Simulation summary

At the PET-OMAD-S (machine-learned potential) level, Cs2PdC2 in P-3m1 shows a bulk elastic modulus of 32 GPa.
According to DFT (PBEsol), tetragonal Al2BP3 in No. 119 ([100] axis strained uniaxially by -0.5%) has a cell volume per atom of 17.2 Å³ per atom.
According to DFT (PBEsol), Mg2PI in R-3m has a m_e* of 0.26 mₑ.
At the DFT (PBEsol) level, tetragonal Cd3V in No. 139 shows a crystallographic density D_x of 8.439 g/cc, an average distance from each atom to its closest neighbor of 2.960 angstrom, a lattice parameter a of 4.186 angstrom, a cell length c of 8.718 angstrom and a mean distance between the cadmium site and the 12 closest atoms of 3.001 angstrom.
According to DFT (PBEsol), C54 TiSi2 (under 12 GPa) has a near-Fermi-level density of states (DOS, window half-width ≈ 0.2 eV) of 0.347 states/eV per atom, a Hill shear modulus of 140.1 GPa, an E_Hill of 341.4 GPa, a ν_VRH of 0.219, a polycrystalline longitudinal sound velocity of 9.330 km/s and a polycrystalline shear wave velocity of 5.596 km/s. When TiSi2 (Fddd) is measured, the transverse speed of sound is 5.34 km/s (at room temperature, from the elastic constants, on a single crystal). When TiSi2 (Fddd) at ambient pressure is measured, the shear modulus is 116.9 GPa (single crystal, Hill average of Nakamura's measured elastic constants), the Young's modulus is 264 GPa (293 K), the Poisson's ratio is 0.24 and the longitudinal speed of sound is 8.629 km/s (single crystal, Hill average of Nakamura's measured single-crystal elastic constants).
At the DFT (PBEsol) level, trigonal SnSi3 in No. 156 (under biaxial strain of +2% in the (0001) plane, other dimensions fixed) shows a strain energy of 9.823 meV per atom and a mean in-plane stress σ_∥ (positive = tensile) of 3.293 GPa.
At the DFT (PBEsol) level, cubic Ni4Lu3YSb4 in No. 215 shows a crystallographic density D_x of 9.275 g/cc, an average distance from each atom to its closest neighbor of 2.682 angstrom, a lattice parameter a of 6.207 angstrom, an average distance from Lu to its 4 nearest neighbors of 2.682 angstrom and an average distance from Y to its 4 nearest neighbors of 2.706 angstrom.
According to HSE06@PBE, β-Mg2Si has a calculated E_gap of 0.60 eV. In experiments on it, the band gap is 0.77 eV (cubic).
At the GLLB-SC level, 3C-SiC in F-43m (+4.5% biaxial strain in the (110) plane) shows a hole effective mass m_h* harmonically averaged over directions of 0.537 mₑ. When unstrained SiC (3C, F-43m) is measured, the hole mass is 0.45 m_e.
According to SevenNet-0 (machine-learned potential), tetragonal CuIrTa2 in No. 139 has a softest optical mode frequency at q = 0 (negative if unstable) of 52.01 cm^-1.
At the DFT (PBEsol) level, mixed-valence perovskite AuCsI3 shows a cell volume per atom of 39.6 Å³ per atom. Measurements on it find a volume of 41.49 Å³/atom (297 K, diffraction).
At the DFT (PBEsol) level, rock-salt CaSe (-1% (001) biaxial strain) shows a crystallographic density D_x of 3.981 g/cc, an average distance from each atom to its closest neighbor of 2.904 angstrom, a minimum first-shell distance around Se of 2.904 angstrom, a distance from Se to its farthest first-shell neighbor of 2.943 angstrom and a (001) out-of-plane strain of 0.323 %. As measured, unstrained CaSe (cubic, Fm-3m) has a density of 3.8 g/cm³ (298 K).